First-principles data

We ran optB88-vdW on TiCrB3 in #63 (remark: doubtful: it includes the strain energy of another functional's geometry) and found that its heat of formation is -0.56 eV/atom.
We ran GFN1-xTB (tight binding) on Mo2S3Se in #156 (+1.5% uniaxial strain parallel to [1-100]) (remark: doubtful: it relaxed to a cell whose proportions differ from the given one's by over 8%) and found that its lowest optical phonon frequency at Γ (imaginary shown as negative) is 19.21 cm⁻¹.
We ran PET-MAD-S 1.6 (machine-learned potential) on Pb2ZnSn2Te5 in #99 and found that its volume is 31.2 Å³ per atom.
We ran PET-MAD-S 1.6 (machine-learned potential) on ZrSi5N8 in #82 and found that its heat of formation is -1.16 eV/atom.
We ran r2SCAN on Ca2TiRuO6 in #123 and found that its magnetic moment is 0.20 μB/atom.
We ran PBEsol on CaLa2TiO6 in P21/c (+1.5% uniaxial strain along [010], other dimensions held) and found that its E(ε) − E(0) is 1.862 meV atom⁻¹ and its tension-positive uniaxial stress is 3.341 GPa.
We ran SevenNet-0 (machine-learned potential) on Sn2SSe in #123 (+1.6% uniaxial strain parallel to [100]) and found that its lowest optical phonon frequency at Γ (imaginary shown as negative) is -122.7 cm⁻¹.
When Ta2O5 in #65 (+1.5% [010] uniaxial strain, lateral dimensions fixed) is calculated with PBE0@PBE, the calculated E_g^dir is 5.256 eV. As measured, unstrained Ta2O5 (Amm2) has a band gap of 4.0 eV (powder, diffuse reflectance).